Calculated properties

Compound; Symmetry; Method; Remark; Average volume per atom [A^3/atom]; expt.
Al3InP4; I-42m, no. 121; r²SCAN; -; 21.7; -
CuAl2-type Sn2Fe; -; PBEsol; not the ground state; 18.1; volume 18.92 Å³/atom (295 K, diffraction)
Hg2STe; R3m; PBEsol; -; 30.0; -
In2AsP; P-4m2; PBE; -; 28.0; -
6H-ZnS; -; LDA; -; 18.7; ZnS (4-layer polytype, P63mc): volume 19.81 Å³/atom (diffraction)
Ag2Cu2SO; Cmm2, no. 35; MACE-MPA-0 (machine-learned potential); -; 19.4; -
SnVSe4; P2/m, no. 10; r²SCAN+D3(BJ); -; 23.3; -
Ga4In7AlAs12; P1, no. 1; PET-OMat-S (machine-learned potential); -; 27.1; -
TiSrO3; R3m, no. 160; rigid-ion Morse (force field); doubtful; 12.1; TiSrO3 (Pm-3m): volume 11.91 Å³/atom (diffraction)
TiMgO3; C2/m, no. 12; r²SCAN; -; 10.4; TiMgO3 (R-3): volume 10.25 Å³/atom (diffraction)
SnC; P3m1; PBEsol; -; 16.3; -
Al2GaInN4; Pm, no. 6; SevenNet-l3i5 (machine-learned potential); -; 12.1; -